First-principles data

Formula; Space group; Case; Functional; Remark; Result; measured
MgUSr2O6; Fm-3m; -; PBEsol+U; -; "elastic constant C44 54.47 GPa; Poisson's ratio (Hill) 0.295; polycrystalline longitudinal sound velocity 5.532 km/s; speed of sound (shear waves, polycrystal) 2.985 km/s; elastic Debye temperature θD 413.5 K"; -
CrTlIO6; C2; up-up-down magnetic order; Hartree-Fock; -; net magnetization 0.07 μB per atom; -
Al5NiFe4; P4/mmm; -; MACE-MPA-0 (machine-learned potential); without LO-TO splitting; highest-frequency Γ mode without LO–TO splitting 316 cm-1; -
Tl3Pu; Pm-3m; -; PET-OMat-S (machine-learned potential); -; ΔHf -0.06 eV/atom; -
Hg6Cd2S5Te3; P3m1; -; PET-MAD-S 1.6 (machine-learned potential); -; ΔHf -0.31 eV/atom; -
Y3GaO; Pm-3m; -; DFT (PBEsol); -; volume 20.0 Å3/atom; -
CoPd2; Immm; +0.75% biaxial strain in the (001) plane; SevenNet-0 (machine-learned potential); -; volume 14.3 Å3/atom; -
Zr2Ag5; I4/mmm; -; DFT (PBEsol); -; DOS within ~0.2 eV of EF 0.454 states/eV per atom; -
Sc2MgGe2; P4/mbm; -; PET-MAD-S 1.6 (machine-learned potential); -; incompressibility 82 GPa; -
CuPt5Co4; P4/mmm; +3% biaxial strain parallel to (001), zero out-of-plane strain; EAM (force field); -; "E_strained − E_unstrained 34.27 meV/atom; average in-plane stress (σxx + σyy)/2 (tensile > 0) 13.49 GPa"; -
In4ScY3; Im-3m; lattice fixed to that of Y3ScAl4; DFT (r2SCAN); -; DOS within ~0.2 eV of EF 0.359 states/eV per atom; -
IrHfLiGe; F-43m; -; DFT (LDA); -; lowest optical phonon frequency at Γ (imaginary shown as negative) 171.1 cm-1; -
In2Ti5; C2/m; -2% strain applied along the [001] axis; DFT (r2SCAN); -; calculated bandgap energy 0.00 eV; -
Ni4Hf8As3P; Cm; -; rev-vdW-DF2; -; DOS within ~0.4 eV of EF 0.646 states/eV per atom; -
SnBa; Cmcm; -; PET-OMat-S (machine-learned potential); -; volume 40.8 Å3/atom; volume 38.53 Å³/atom (diffraction)
NbMnSr2O6; I4/m; -; AM05; -; net magnetization 0.40 μB per atom; -